r2SCAN+D3(BJ) gives C4N5S3 (P-1, No. 2) (biaxial ε∥ = +2%, (100) plane) a cell length a of 4.082 Å, a unit-cell parameter b of 8.572 Å, a length of lattice vector c of 10.11 Å, a crystallographic density Dx of 2.144 g/cm^3, a nearest-neighbor distance averaged over all atoms of 1.428 Å and a shortest center-to-vertex distance in the S coordination polyhedron of 1.619 Å. Measurements on C4N5S3 (P-1) find a = 4.446, b = 8.407, c = 9.671 Å (single crystal, 293 K, single-crystal X-ray diffraction, on the paper's own axes).
r2SCAN gives SnSiO4 (P312, No. 149) (biaxial ε∥ = +3%, (0001) plane) a cell length a of 5.458 Å, a length of lattice vector c of 18.84 Å, a crystallographic density Dx of 2.880 g/cm^3, a nearest-neighbor distance averaged over all atoms of 1.764 Å, a shortest center-to-vertex distance in the Si coordination polyhedron of 1.603 Å and a distance from silicon to the furthest atom in its first coordination sphere of 1.647 Å.
r2SCAN+rVV10 predicts that SnTiZrHfS8 (P2/m, No. 10) has a cell length a of 6.255 Å, a unit-cell parameter b of 3.595 Å, a length of lattice vector c of 11.72 Å, a crystallographic density Dx of 4.366 g/cm^3, a nearest-neighbor distance averaged over all atoms of 2.504 Å and a conventional unit cell angle β of 90.59 °.
PBEsol predicts that MnNaAs (P4/nmm, No. 129) (P = 4.5 GPa) has a cell length a of 3.732 Å, a length of lattice vector c of 6.976 Å, a crystallographic density Dx of 5.224 g/cm^3, a nearest-neighbor distance averaged over all atoms of 2.527 Å and an average Na-site bond length (8 nearest neighbors) of 2.970 Å. As measured, MnNaAs (Cu2Sb type, P4/nmm) at ambient pressure has a density of 4.09 g/cm³ (measured density).
r2SCAN gives PtPdV6Si4 (Pm) a cell length a of 5.252 Å, a unit-cell parameter b of 4.036 Å, a length of lattice vector c of 7.600 Å, a crystallographic density Dx of 7.443 g/cm^3, a nearest-neighbor distance averaged over all atoms of 2.466 Å and a conventional unit cell angle β of 94.84 °.
HSE06 gives CdAg2SiS2Se2 (C2, No. 5) a cell length a of 13.13 Å, a unit-cell parameter b of 5.684 Å, a length of lattice vector c of 5.691 Å, a crystallographic density Dx of 4.990 g/cm^3, a nearest-neighbor distance averaged over all atoms of 2.333 Å and a conventional unit cell angle β of 115.0 °.
r2SCAN+D3(BJ) gives Mo3TiSe6Te2 (Imm2, No. 44) (P = 8 GPa) a cell length a of 3.306 Å, a unit-cell parameter b of 24.51 Å, a length of lattice vector c of 5.762 Å, a crystallographic density Dx of 7.573 g/cm^3, a nearest-neighbor distance averaged over all atoms of 2.527 Å and a shortest center-to-vertex distance in the Ti coordination polyhedron of 2.494 Å.
r2SCAN gives SnSc3N2 (P63/mmc, No. 194) (P = 6 GPa) a cell length a of 3.222 Å, a length of lattice vector c of 19.34 Å, a crystallographic density Dx of 5.378 g/cm^3, a nearest-neighbor distance averaged over all atoms of 2.334 Å and an average Sn-site bond length (12 nearest neighbors) of 3.125 Å.
r2SCAN+D3(BJ) gives POFCl2 (P21/c) a cell length a of 9.242 Å, a unit-cell parameter b of 5.505 Å, a length of lattice vector c of 8.984 Å, a crystallographic density Dx of 2.206 g/cm^3, a nearest-neighbor distance averaged over all atoms of 1.679 Å and a conventional unit cell angle β of 115.6 °.
PBEsol gives Sn7S2Se2Te3 (C2/m, No. 12) (-1.5% strain applied along the [100] axis) a cell length a of 18.47 Å, a unit-cell parameter b of 4.277 Å, a length of lattice vector c of 10.41 Å, a crystallographic density Dx of 6.253 g/cm^3, a nearest-neighbor distance averaged over all atoms of 2.932 Å and a shortest center-to-vertex distance in the Sn coordination polyhedron of 2.865 Å.
PBEsol gives MnAu2Ag6 (P-1) (+1% uniaxial strain along [100]) a cell length a of 4.037 Å, a unit-cell parameter b of 6.313 Å, a length of lattice vector c of 6.474 Å, a crystallographic density Dx of 12.26 g/cm^3, a nearest-neighbor distance averaged over all atoms of 2.813 Å and a shortest center-to-vertex distance in the Au coordination polyhedron of 2.792 Å.
r2SCAN predicts that TiHfSiGe (P21/m, No. 11) (biaxial ε∥ = +0.8%, (001) plane) has a cell length a of 5.221 Å, a unit-cell parameter b of 3.723 Å, a length of lattice vector c of 7.302 Å, a crystallographic density Dx of 8.184 g/cm^3, a nearest-neighbor distance averaged over all atoms of 2.579 Å and a shortest center-to-vertex distance in the Si coordination polyhedron of 2.413 Å.